Calculated properties

When a sheet of GeBi2Te4 (+6% biaxial strain in its plane) is calculated with PBE, the average nearest-neighbor distance is 3.097 Å, the distance between the outermost atomic planes is 10.70 Å, the shortest Ge–X distance (X in the first shell) is 2.938 Å and the largest Ge–ligand distance in the first coordination shell is 2.938 Å.
When CoNi2Si6 (space group Immm) is calculated with PBEsol, the volume is 12.7 Å³/atom.
When wurtzite InSb (space group P63mc) is calculated with PBEsol, the volume is 34.6 Å³/atom. As measured, InSb (F-43m) has a volume of 34.12 Å³/atom (diffraction).
When Y5GaN6 (space group P-6m2) is calculated with HSE06, the calculated band gap is 2.00 eV.
When AuCuSn8 (space group C222) (uniaxial [010] strain of -0.8%) is calculated with PBE, the lattice parameter a is 6.568 Å, the lattice parameter b is 11.73 Å, the c is 6.604 Å, the density is 7.897 g/cm^3, the average nearest-neighbor distance is 2.821 Å and the shortest Sn–X distance (X in the first shell) is 2.808 Å.
When CoNiSi4 (space group P4/mmm) (at 1.5 GPa) is calculated with PBEsol (remark: without LO-TO splitting), the ω_max(Γ) is 438 cm^-1.
We ran LAK on La3TiAl2O9 (space group Cmmm) and found that its N(E) within ~0.4 eV of E_F is 0.168 states/eV per atom, its spin polarization near the Fermi level is 64.59 % and its largest local magnetic moment (spin contribution) is 0.715 μB.
When MgZnO2 (space group R3m) is calculated with PBE, the lowest zone-center optical phonon frequency (negative if imaginary) is 119.1 cm^-1 and the direction-averaged optical dielectric constant is 3.827.
We ran r2SCAN on zinc-blende AlP (space group F-43m) and found that its calculated lowest direct band-gap energy E_dir is 3.892 eV. As measured, it has a smallest direct gap of 3.62 eV (zincblende, 298 K).
We ran rSCAN on Cs2TaNbO6 (space group Pmm2) (-2.4% equibiaxial strain in (001)) and found that its calculated lowest direct band-gap energy E_dir is 2.849 eV.
When rock-salt hafnium carbide is calculated with r2SCAN, the volume is 12.4 Å³/atom.
We ran PBE+D4 on wurtzite CuCl (space group P63mc) and found that its volume is 19.2 Å³/atom. Experimentally, it has a volume of 21.25 Å³/atom (diffraction).
We ran LAK on Ba2SrPbO (space group P4/mmm) and found that its volume is 33.3 Å³/atom.
We ran LDA on Ta3Nb2Ru5 (space group P4/mmm) (-1% equibiaxial strain in (110)) and found that its N(E) within ~0.2 eV of E_F is 1.011 states/eV per atom.
We ran PBE on an isolated sheet of tin dioxide (ε_yy = +2%, other strain components zero, y in-plane and ⊥ shortest lattice vector) and found that its strain energy is 4.423 meV/atom and its uniaxial stress (tension positive) is 2.477 N/m.
When ZnGeTe2 (space group P4/mmm) is calculated with PW91, the N(E) within ~0.2 eV of E_F is 0.242 states/eV per atom and the ⟨v_F⟩ is 5.952 10⁵ m/s.
We ran PBEsol on KLaHf2O6 (space group P4/mmm) (remark: doubtful) and found that its m_h* (harmonic average over directions) is 1.557 m_0.
When W2Mo2Se7Te (space group Pm) (-1% equibiaxial strain in (001)) is calculated with PET-OMAD-S+D3(BJ) (machine-learned potential), the volume is 19.0 Å³/atom.
When KAgF2 (space group P-3m1) is calculated with LDA, the formation enthalpy is -1.97 eV atom⁻¹.
We ran PBE on orthorhombic nickel germanide (space group Pnma) (-0.8% equibiaxial strain in (100)) and found that its calculated band gap is 0.00 eV.
When In2AlGaSb4 (space group P3m1) is calculated with PET-OMAD-S (machine-learned potential), the bulk modulus B_0 is 45 GPa.
We ran PBE0 on InBAl2N4 (space group Pmm2) and found that its calculated lowest direct band-gap energy E_dir is 2.604 eV.
When Pb3SnTi2O9 (space group Cmmm) is calculated with LAK, the volume is 13.0 Å³/atom.
When In3P2Sb (space group I-4m2) is calculated with PBE+D4 (remark: without LO-TO splitting), the ω_max(Γ) is 302 cm^-1. In experiments on In3P2Sb (alloy, F-43m), the highest zone-centre phonon is 295 cm⁻¹ (film, room-temperature Raman scattering).
When TaSbS5 (space group I4mm) is calculated with PET-OMat-S (machine-learned potential) (remark: doubtful: it relaxed to a cell whose proportions differ from the given one's by over 8%), the volume is 40.9 Å³/atom.
When NiSi (space group Pmmn) (-1.2% uniaxial strain along [010]) is calculated with MACE-MPA-0 (machine-learned potential) (remark: doubtful: it relaxed to a cell whose proportions differ from the given one's by over 8%; without LO-TO splitting), the ω_max(Γ) is 345 cm^-1. Experimentally, NiSi (Pnma) has a highest zone-centre phonon of 398 cm⁻¹ (film, Raman scattering at room temperature).
When Mo3Co (space group Pm-3n) is calculated with PBEsol, the spin polarization near the Fermi level is -23.11 % and the largest local magnetic moment (spin contribution) is 1.042 μB.
We ran HSE06@PBE on Rb4Br3Cl (space group Im-3m) (lattice parameters set to Cs4Br3Cl values) and found that its calculated band gap is 5.06 eV.
When WPtSe2Te2 (space group P2/m) is calculated with PW91 (remark: doubtful: it includes the strain energy of another functional's geometry), the formation enthalpy is -0.11 eV atom⁻¹.
We ran HSE06 on an isolated sheet of vanadium(III) oxychloride and found that its magnetization M is 0.67 μB per atom.
We ran MACE-MPA-0 (machine-learned potential) on TaNbN2 (space group P3m1) and found that its volume is 12.8 Å³/atom.
When Mg2SeS (space group P6_3mc) is calculated with SevenNet-0 (machine-learned potential), the volume is 25.0 Å³/atom.